Simulation summary

G0W0 with spin-orbit coupling gives Ga3AlN4 (P63mc) a calculated band gap of 4.16 eV. Experiment gives Ga3AlN4 (alloy, P63mc) a band gap of 3.95 eV (film, 106 nm, 300 K, spectroscopic ellipsometry).
DFT-r2SCAN predicts that ScZr3Ru4 (Pmm2, No. 25) has a net spin moment of 0.00 μB per atom.
r2SCAN+U gives Er2Mo2O7 (P1, No. 1) a bulk modulus of 161 GPa.
DFT-r2SCAN predicts that PtInGa (F-43m, No. 216) has a net spin moment of 0.00 μB per atom.